- TiCrCSi (space group R3m), -4.5% uniaxial strain along [0001]: DFT-PBEsol density of states within about 0.2 eV of the Fermi level 0.797 states/eV per atom, mean Fermi velocity 2.341 10⁵ m/s, energy relative to the unstrained cell 16.21 meV/atom, uniaxial stress, positive in tension -9.636 GPa
- HfNb2Si6 (space group C222): DFT-PBEsol formation energy -0.64 eV per atom
- HfGeSi2O8 (space group P2/m): WC calculated smallest direct gap 1.839 eV
- Li2Y (space group Fd-3m), fixed Li2Ca cell: MACE-MPA-0 (machine-learned potential) longitudinal speed of sound in a polycrystal 3.104 km/s, transverse speed of sound in a polycrystal 1.691 km/s, elastic Debye temperature 184.4 K
- Al3B5Sb8 (space group P3m1): DFT-r2SCAN (remark: doubtful: it includes the strain energy of another functional's geometry) formation energy 0.44 eV per atom
- K2NaNb3O9 (space group P3m1): RPBE calculated smallest direct gap 2.651 eV
- CsCl-type iron monoaluminide, +1.6% (001) biaxial strain: EAM (force field) energy relative to the unstrained cell 1.682 meV/atom, mean in-plane stress, positive in tension 1.185 GPa
- ordered Sn0.5Si0.5O2 (space group P-3m1): DFT-PBE volume 22.5 Å³ per atom
- PbBeS2 (space group R3m): MACE-MPA-0 (machine-learned potential) elastic constant C11 83.16 GPa, elastic constant C12 31.63 GPa, elastic constant C13 18.78 GPa, elastic constant C33 90.51 GPa, elastic constant C44 -26.76 GPa
- AlCu (space group Pmmn), +2.4% (010) biaxial strain: DFT-PBE (remark: without LO-TO splitting) highest zone-center phonon frequency 316 cm⁻¹
- NbOTe (space group Cmmm): DFT-HSE06 calculated band gap 0.00 eV
- GeHfO3 (space group Pm-3m), external pressure of 3 GPa: DFT-PBEsol calculated band gap 1.50 eV
- PtAs2 (space group Pa-3): PET-MAD-S 1.6 (machine-learned potential) lowest optical phonon at the zone centre (negative if imaginary) 96.76 cm⁻¹
- WPt (space group P4/mmm), under uniaxial strain of -4.5% in the [110] direction: optB88-vdW volume 15.5 Å³ per atom
- Cu2O (space group Pn-3m): SevenNet-l3i5 (machine-learned potential) elastic constant C11 105.6 GPa, elastic constant C12 101.6 GPa, elastic constant C44 -5.75 GPa [observed: C11 126.1 GPa (cuprite, 293 K), C12 105 GPa (cuprite, simple cubic, quoted earlier experiment), C44 13.6 GPa (cuprite, 293 K)]
- ferroelectric orthorhombic hafnium(IV) oxide, [100]–[010] shear strain: +4.5%: DFT-PBEsol mean electron effective mass 1.76 electron masses
- Ba2ZrTiS6 (space group P-3m1), -3.6% (11-20) biaxial strain: PET-OMat-S (machine-learned potential) energy relative to the unstrained cell 16.67 meV/atom, mean in-plane stress, positive in tension -3.159 GPa
- Na6LiAuS4 (space group C2/m): revPBE (remark: doubtful: it includes the strain energy of another functional's geometry) formation energy -0.97 eV per atom
- n = 2 Ruddlesden–Popper Sr3Ti2O7: MACE-MPA-0 (machine-learned potential) volume 13.3 Å³ per atom [observed: volume 12.92 Å³/atom (diffraction)]
- ZrTiSi2 (space group P21/m), -0.5% biaxial strain in the (010) plane: DFT-PBE longest distance from Si to its first shell of neighbours 2.846 Å, strain normal to the (010) plane 0.376 %
- rhombohedral barium metatitanate, +3% (0001) biaxial strain: PET-MAD-S 1.6+D3(BJ) (machine-learned potential) volume 13.5 Å³ per atom [observed: unstrained BaTiO3 (R3m): volume 12.84 Å³/atom (diffraction)]
- Pt3CoGeSi3 (space group Pm), at 16 GPa: DFT-PBE volume 13.7 Å³ per atom
- ordered Si0.5Ge0.5 (space group P3m1): GFN1-xTB (tight binding) bulk modulus 77 GPa
- MgSn2ZnO4 (space group P4mm): rev-vdW-DF2 density 4.606 g/cm³, mean distance to the nearest neighbour 2.064 Å, lattice constant a 3.875 Å, lattice constant c 9.389 Å, mean distance from the Mg site to its 4 nearest neighbours 1.997 Å
- InAl5 (space group P2/m), under uniaxial strain of +2.4% in the [001] direction, other dimensions fixed: DFT-PBE uniaxial stress, positive in tension 3.125 GPa
- MgMn2F10 (space group C2): PBE+U formation energy -2.74 eV per atom
- ZrNBr, sheet: DFT-PBE electron affinity 4.66 eV
- B1 lithium chloride, external pressure of 12 GPa: DFT (LDA) volume 12.6 Å³ per atom [observed: LiCl (Fm-3m) at ambient pressure: volume 17.00 Å³/atom (diffraction)]
- FeGa4 (space group Im-3m): DFT-PBE (remark: doubtful) density of states within about 0.4 eV of the Fermi level 0.734 states/eV per atom
- Cs2Rb2NCl (space group Pm): DFT (LDA) (remark: doubtful) density of states within about 0.4 eV of the Fermi level 0.219 states/eV per atom
- IrAg3 (space group Pmm2): DFT-PBEsol net magnetic moment 0.04 μB per atom
- TiNiSi2 (space group P4/mmm), -3% (001) biaxial strain: PET-OMat-S (machine-learned potential) (remark: without LO-TO splitting) highest zone-center phonon frequency 394 cm⁻¹